Simulation summary

- Sc2Pt2Sn [P4/mbm]: r2SCAN+rVV10 formation energy per atom -1.16 eV/atom
- CsBaAs [P4/nmm]: r2SCAN+rVV10 formation energy per atom -0.97 eV/atom
- NaLaCu2As2 [Pnnm]: r2SCAN formation energy per atom -0.79 eV/atom
- LiTl3Bi [I4mm]: r2SCAN+rVV10 formation energy per atom -0.06 eV/atom
- Sc4N3S [R-3m]: r2SCAN formation energy per atom -2.14 eV/atom
- bronze-phase titanium dioxide: r2SCAN formation energy per atom -3.33 eV/atom; vs observed: TiO2 (P42/mnm): formation enthalpy = -943.9 kJ/mol, or -3.261 eV/atom (298 K, CODATA review of thermochemical data)
- NaPb2BiS4 [P4/nmm]: r2SCAN+rVV10 formation energy per atom -0.73 eV/atom
- KAsH2 [C2]: r2SCAN formation energy per atom -0.30 eV/atom